First-principles data

Compound; Symmetry; System; Method; Remark; Result; observed
IrMo3; Pm-3n, No. 223; fixed Nb3Ir cell; r2SCAN meta-GGA; without LO-TO splitting; highest zone-center phonon 176 cm⁻¹; -
Cu; -; -; DFT (PBEsol); -; volume 11.3 Å³ per atom; volume 11.81 Å³/atom (diffraction)
ordered SnSb0.75As0.25; Pm-3m, No. 221; -; DFT (PBEsol); -; "density 7.018 g/cm³; mean distance to the nearest neighbour 3.002 Å; lattice constant a 6.005 Å; mean distance from As to its 6 nearest neighbours 3.002 Å; mean distance from Sb to its 6 nearest neighbours 3.002 Å"; -
AgNiSn2; P-3m1; -; MACE-MPA-0 (machine-learned potential); -; "elastic constant C44 35.20 GPa; Poisson's ratio (Hill average) 0.310; longitudinal speed of sound in a polycrystal 3.621 km/s; transverse speed of sound in a polycrystal 1.900 km/s; elastic Debye temperature 230.7 K"; -
FK; Fm-3m, No. 225; under biaxial strain of -1% in the (001) plane; PBEsol+D3(BJ); -; computed band gap 6.44 eV; unstrained FK (rock salt, Fm-3m): band gap 10.8 eV (mostly low-temperature values)
NaCl-type BaTe; -; under biaxial strain of +1% in the (110) plane; DFT-LDA; -; "hole mass (harmonic mean over directions) 0.357 m_e; energy relative to the unstrained cell 1.540 meV/atom; mean in-plane stress, positive in tension 0.623 GPa"; -
ordered Mo0.125W0.875; Im-3m, No. 229; -; DFT (PBEsol); -; "density 18.36 g/cm³; mean distance to the nearest neighbour 2.728 Å; lattice constant a 6.301 Å; mean distance from the Mo site to its 8 nearest neighbours 2.728 Å"; -
C2MoTa; P-3m1, No. 164; fixed TaNbC2 cell; DFT (PBEsol); -; lowest optical phonon at the zone centre (negative if imaginary) 132.2 cm⁻¹; -
B1 CHf; -; -; optB88-vdW; -; density of states within about 0.2 eV of the Fermi level 0.131 states/eV per atom; -
3R-AgInO2; -; under biaxial strain of -1% in the (0001) plane; PBEsol on HSE06 bands + SOC; -; "electron mobility at 300 K (mean over directions) 347.5 cm²/(V s); electron mobility at 300 K (in the strained plane, on average) 301.7 cm²/(V s); electron mobility at 300 K (normal to the strained plane) 439.1 cm²/(V s); hole mobility at 300 K (mean over directions) 21.13 cm²/(V s); hole mobility at 300 K (in the strained plane, on average) 22.32 cm²/(V s); hole mobility at 300 K (normal to the strained plane) 18.75 cm²/(V s)"; AgInO2 (delafossite, R-3m): electron mobility 1.4 cm²/(V s) (film, 3.3e+20 carriers per cm³, 298 K, Hall mobility, Sn-doped, degenerate n-type)
WMoIrPt; Pmm2; -; r2SCAN meta-GGA; -; bulk modulus 328 GPa; -
CsCl-type AlCo; -; P = 10 GPa; r2SCAN meta-GGA; -; "electron-phonon coupling constant λ 0.053; electrons' mean free path at 300 K 95.17 nm"; -
BaGaGeH; P3m1, No. 156; -; PET-OMAD-S (machine-learned potential); -; bulk modulus 45 GPa; -
NaInSe2; R-3m; -; SevenNet-l3i5 (machine-learned potential); -; volume 24.8 Å³ per atom; volume 23.79 Å³/atom (diffraction)
delafossite CuO2Sc; R-3m, No. 166; -; DFT (PBEsol); -; "lattice constant a 3.207 Å; lattice constant c 16.98 Å; density 4.627 g/cm³; mean distance to the nearest neighbour 1.891 Å; mean distance from Sc to its 6 nearest neighbours 2.111 Å"; a = 3.22, c = 17.1 Å (3-layer polytype, powder)
β-tin Si; I41/amd, No. 141; -; GFN1-xTB (tight binding); -; volume 16.8 Å³ per atom; Si (Fd-3m): volume 20.02 Å³/atom (298 K, diffraction)
Mg2Sb2Sr; P-3m1, No. 164; -; DFT (PBEsol); -; volume 29.7 Å³ per atom; volume 29.96 Å³/atom (diffraction)
AlN2Y; P3m1, No. 156; -; DFT (PBEsol); -; static dielectric constant 12.5; -
O3-CoNaO2; R-3m, No. 166; -; LDA (VWN); -; electron effective mass 1.06 electron masses; -
BGaP2; P3m1, No. 156; -; PBEsol+D3; -; lowest optical phonon at the zone centre (negative if imaginary) 106.2 cm⁻¹; -
Cu2O; Pn-3m, No. 224; P = 8 GPa; r2SCAN meta-GGA; -; computed smallest direct gap 0.902 eV; Cu2O (Pn-3m) at ambient pressure: band gap 2.0 eV (0 K)
wurtzite SeZn; P63mc, No. 186; -; PET-OMat-S (machine-learned potential); -; "mean lattice thermal conductivity at 300 K 13.90 W/(m K); lattice thermal conductivity across the c axis at 300 K 13.89 W/(m K); lattice thermal conductivity along the c axis at 300 K 13.93 W/(m K); mean lattice thermal conductivity at 300 K with a single isotope of each element 14.60 W/(m K)"; "SeZn (F-43m): thermal conductivity 17.31 W/(m K) (295 K, photopyroelectric diffusivity and effusivity), thermal conductivity 0.2 W/(cm K), or 20 W/(m K) (300 K, n-type, approximate); SeZn (cubic, F-43m): thermal conductivity 18 W/(m K) (single crystal)"
AsGaInN; Pmm2, No. 25; -; DFT (PBEsol); -; formation energy -0.01 eV per atom; -
ordered In0.5Al1.5NAs; P-4m2, No. 115; -; DFT (PBEsol); -; volume 16.4 Å³ per atom; -
ordered Mg0.5Zn0.5S0.5Se0.5; P3m1, No. 156; ε_biax = -1.5% in the (0001) plane, all other strains zero; DFT (PBEsol); -; "energy relative to the unstrained cell 5.147 meV/atom; mean in-plane stress, positive in tension -2.180 GPa"; -
hawleyite (CdS); -; -; DFT (PBE); -; hole mass (harmonic mean over directions) 0.288 m_e; CdS (P63mc): hole mass 0.8 m_e (300 K)
antifluorite Rb2S; Fm-3m, No. 225; -; DFT (PBEsol); without LO-TO splitting; highest zone-center phonon 146 cm⁻¹; -
TiSiC2; P-4m2; -; AM05; -; hole mass (harmonic mean over directions) 1.187 m_e; -
Ga2Hg; Fm-3m, No. 225; -; r2SCAN meta-GGA; -; density of states within about 0.2 eV of the Fermi level 0.341 states/eV per atom; -
brucite H2MgO2; -; P = 1.5 GPa; HSE06@PBE; -; computed band gap 6.65 eV; -
cubic CNb; -; +2.4% uniaxial strain parallel to [110]; MEAM (force field); -; volume 12.0 Å³ per atom; unstrained CNb (Fm-3m): volume 11.16 Å³/atom (diffraction)
RhCuAl; F-43m; on the lattice of AgCuAl; r2SCAN meta-GGA; -; "density of states within about 0.2 eV of the Fermi level 0.502 states/eV per atom; mean Fermi velocity 5.440 10⁵ m/s; Drude plasma energy (mean over directions) 5.079 eV; resistivity times mean free path, ρλ (mean over directions) 11.92 10⁻¹⁶ Ω m²"; -